Calculated properties

Pt4BiSb7 (space group R3); SCAN; density of electronic states g(E) within roughly 0.4 eV on either side of the Fermi level 0.165 states/eV per atom
hexagonal LaCrGe$_{3}$ (space group P6$_{3}$/mmc), La-site Sr, 16.7% Sr-doped; GGA-PBEsol; density of electronic states g(E) within roughly 0.4 eV on either side of the Fermi level 0.361 states/eV per atom; spin polarization near the Fermi level -14.27 %; net spin magnetic moment per cell 8.322 μB; largest on-site spin moment 1.532 μB
monoclinic ordered NbBr$_{3.5}$Cl$_{0.5}$ (space group Cm); PET-MAD-S 1.6+D3(BJ) (machine-learned potential); VRH shear modulus G 8.78 GPa; isotropic Young's modulus in the Voigt–Reuss–Hill (VRH) scheme 22.38 GPa; maximum phonon frequency at Γ (simulation cell) 285.5 1/cm; ΔH$_{mix}$ relative to NbCl$_{4}$ (C2/m) and NbBr$_{4}$ (C2/m) 4.653 meV/atom
monoclinic TiSn$_{2}$SiO$_{8}$ (space group C2/m); rigid-ion Morse (force field); average volume per atom 11 Å³ per atom
C14 ScMn$_{2}$ (space group P6$_{3}$/mmc), (10$\bar{1}$0) surface, slab thickness = 12.6 Å; r²SCAN (remark: doubtful); calculated energy band gap 0.0 eV
rhombohedral HgSiCSe (space group R3m), freestanding sheet, 4 layers thick; PBE+D3(BJ); work function φ 4.0 eV
monoclinic PdPtSi$_{2}$ (space group P2$_{1}$/m), Pt-site Ag, 12.5% Ag-doped; AM05; density of electronic states g(E) within roughly 0.4 eV on either side of the Fermi level 0.269 states/eV per atom
tetragonal BaMg$_{2}$Zn$_{2}$Si$_{3}$ (space group P$\bar{4}$m2), neutral antisite Si on the Mg sublattice, 32-atom simulation cell; GGA-PBEsol; average outward relaxation of the first-neighbor shell around the defect -0.071 Å; maximum host-atom displacement 0.434 Å
Cd2SSe (space group Pmn21), (100) surface, 6.3 Å film; LDA; avg. NN distance r$_{NN}$ 2.478 Å; z$_{max}$ − z$_{min}$ of the slab's atomic positions 4.593 Å; separation of the closest pair of atoms 2.422 Å
rhombohedral ordered Ge$_{0.5}$Si$_{0.5}$C (space group R3m), (11$\bar{2}$0) surface, slab thickness = 9.5 Å; GGA-PBEsol; specific surface energy 2.0 J/m²
stishovite (silica), (0 0 1) surface, slab thickness = 5.4 Å; HSE06@PBE; calculated energy band gap 6.2 eV [measured: bulk SiO2 (P42/mnm): optical gap 8.75 eV (single crystal, 290 K, optical absorption threshold)]
trigonal SnSi$_{5}$C$_{6}$ (space group P3m1), neutral Li at an interstitial site, 48-atom supercell, referenced to the pure elements; GGA-PBEsol (remark: doubtful); E$_{f}$ 2.3 eV